DFT results

Compound & Symmetry & Case & Theory & Result & experiment \\
\hline
Au$_{2}$Zr & I4/mmm & - & r²SCAN+rVV10 & density 14.50 g/cm³; energy above competing phases -36 meV/atom; cohesive energy 5.18 eV/atom; states at Fermi level 0.33 per eV per atom & - \\
CuLaNi$_{3}$Zn & P2/m & - & r2SCAN meta-GGA & calculated band gap 0.00 eV & - \\
TlSe-type GaInSe$_{2}$ & I4/mcm & - & r²SCAN+rVV10 & density 5.62 g/cm³; energy above competing phases 86 meV/atom; cohesive energy 3.35 eV/atom & - \\
threefold-coordinated oxygen vacancy adjacent to Sn in 5 nm HfO$_{2}$ on 2.6 nm SiO$_{2}$ & - & - & VASP (HSE06 single points, Freysoldt) & binding energy 0.390 eV; memory window 1.92 V; log10 of the retention time in s 0.804; log10 of the erase time in s -1.47 & - \\
K$_{2}$Lu$_{3}$NaO$_{6}$ & C2/m & - & r2SCAN meta-GGA & binding energy of a hydrogen-like donor 33.70 meV; orbital radius of a hydrogen-like donor 13.3 Å; static permittivity that screens a point charge 15.9 & - \\
Si: silicon with 1 B and 1 Sn added, and 3 Si removed, in charge state −1, structure 41ab1e & - & - & our DFT code (PBEsol) & energy from the start 0.05 eV & - \\
AsHfPd & P-62m & (11-21) surface plane & RPBE & adsorption energy of H by RPBE -0.69 eV; adsorption energy of CO by RPBE -1.77 eV; adsorption energy of H less that of CO by RPBE 1.08 eV & - \\
Na2In2SnO6 & C2/m & - & r²SCAN+rVV10 & energy of formation -1.90 eV per atom & - \\
Ge$_{2}$Rh$_{2}$Sr & I4/mmm & - & DFT (PBE) & volume 19.4 Å³ per atom & - \\
As$_{4}$IKO$_{6}$ & P6/mmm & - & r²SCAN+rVV10 & calculated band gap 3.03 eV & - \\
Al$_{3}$CoNi$_{2}$ & P-3m1 & - & r2SCAN meta-GGA & density 6.07 g/cm³; energy above competing phases 12 meV/atom; cohesive energy 4.76 eV/atom; states at Fermi level 0.28 per eV per atom & - \\
PdSbYb & Pnma & - & r2SCAN meta-GGA & energy of formation -1.07 eV per atom & - \\
Tl3PS4 & I-43m & - & rev-vdW-DF2 & energy of formation -0.40 eV per atom & - \\
BaGe$_{2}$Ni$_{2}$ & I4/mmm & (103) surface plane, spin-paired calculation & r²SCAN+rVV10 & work function 3.13 eV & - \\
MoAs & I41md & - & r2SCAN meta-GGA & net moment 0.00 μB per atom & - \\
PbIBr (lead bromide iodide) & Pnma & - & HSE06 hybrid DFT & calculated least direct gap 3.45 eV & - \\
HfO2: monoclinic HfO2 with 4 O added, structure 8c8a4b & - & - & our DFT code (PBEsol) & energy from the start -0.61 eV & - \\
Y2O2Te & P-3m1 & - & r²SCAN, from the elastic constants & longitudinal sound speed of a polycrystal 5.62 km/s; shear sound speed of a polycrystal 3.23 km/s; Debye temperature from the elastic constants 400 K & - \\
InIrLa & Pnma & - & r2SCAN meta-GGA & volume 23.2 Å³ per atom & - \\
Cs$_{2}$PdBr$_{4}$ (cesium tetrabromopalladate(II)) & P4/mmm & - & r2SCAN meta-GGA & electronic permittivity by r2SCAN 2.87 & - \\
SrHI (strontium hydride iodide) & P4/nmm & - & a calculation of Eu²⁺'s light (r²SCAN+U ΔSCF and a learned potential's force constants) & width of Eu²⁺'s emission band at 300 K 326 meV & - \\
BaTeO$_{3}$ (barium tellurite) & P2$_{1}$/m & - & vdW-DF3-opt2 & density 5.64 g/cm³; energy above competing phases -23 meV/atom & - \\
H$_{5}$LaSr & Cc & - & r2SCAN meta-GGA & energy of formation -0.67 eV per atom & - \\
W (tungsten) & Im-3m & - & r2SCAN meta-GGA & density 19.19 g/cm³; energy above competing phases -1 meV/atom; cohesive energy 7.97 eV/atom; states at Fermi level 0.38 per eV per atom & density 19.3 g/cm³ (bcc, wire), cohesive energy 8.8 eV per atom (heat of atomization) \\